Calculations on Li2AuIn [F-43m, #216] with DFT (LDA) yield a density of states within about 0.2 eV of the Fermi level of 0.303 states/eV per atom and a mean Fermi velocity of 10.56 10⁵ m/s.
Calculations on Ir3Ga [P63/mmc] with DFT-PBE yield a volume of 15 Å³ per atom.
In experiments on SiO2 (rutile (stishovite), P42/mnm), the highest zone-centre phonon is 967 cm⁻¹ (Raman scattering). With rigid-ion Morse (force field), we obtain for SiO2 [R32] (remark: without LO-TO splitting) a top optical phonon of 1042 cm⁻¹.
Calculations on MoCrC2Te2 [P2/m, #10] with PET-OMat-S (machine-learned potential) (remark: without LO-TO splitting) yield a top optical phonon of 694 cm⁻¹.
Calculations on a sheet of Re2S3Se with DFT-PBEsol (remark: doubtful) yield a work function of 4.3 eV.
With PBE+D3(BJ), we obtain for VSeTe [P-6m2, #187] (P-6m2-type order, 30% pairs of dissimilar atoms) a density of states within about 0.4 eV of the Fermi level of 0.648 states/eV per atom, a spin polarisation near the Fermi level of -22.73 % and a largest spin moment on one atom of 0.778 μB.
With SevenNet-l3i5 (machine-learned potential), we obtain for TiWC [P3m1, #156] a lowest optical phonon at the zone centre (negative if imaginary) of 190.3 cm⁻¹.
With MACE-MPA-0 (machine-learned potential), we obtain for TiNbCo3Al3 [R-3m] a shear modulus (Hill average) of 62.79 GPa, a Young's modulus (Hill average) of 163.9 GPa, an elastic constant C11 of 249.1 GPa, an elastic constant C12 of 90.55 GPa, an elastic constant C13 of 78.14 GPa and an elastic constant C33 of 267.9 GPa.
In experiments on SnO2 (P42/mnm), the volume is 11.91 Å³/atom (diffraction). Calculations on fluorite-type tin(IV) oxide with DFT-r2SCAN yield a volume of 11 Å³ per atom.
Calculations on CaPbZr2O6 [Pmm2, #25] with SevenNet-0 (machine-learned potential) (remark: without LO-TO splitting) yield a top optical phonon of 769 cm⁻¹.
With GFN1-xTB (tight binding), we obtain for NbTi3O8 [C2/m, #12] (-2% biaxial strain parallel to (001)) a density of states within about 0.4 eV of the Fermi level of 0.387 states/eV per atom, an energy relative to the unstrained cell of 5.313 meV/atom and a mean in-plane stress, positive in tension of -4.710 GPa.
Calculations on Mg6S5Se [P3m1, #156] ((10-10) in-plane biaxial strain of +2%, no out-of-plane cell relaxation) with SevenNet-0 (machine-learned potential) yield an energy relative to the unstrained cell of 6.787 meV/atom and a mean in-plane stress, positive in tension of 2.208 GPa.
With PBE+U, we obtain for NaFeGe3O8 [P-1] a volume of 15 Å³ per atom.
With Stillinger-Weber (force field), we obtain for Hg4CdSeTe4 [R3m, #160] (remark: without LO-TO splitting) a top optical phonon of 201 cm⁻¹.
With B3LYP, we obtain for AlB3N4 [Pmm2, #25] (external pressure of 4.5 GPa) a theoretical smallest direct gap of 4.650 eV.
Calculations on RuCuAl4 [P4/mmm, #123] (+2% biaxial strain parallel to (001)) with WC yield a theoretical band gap of 0.0 eV.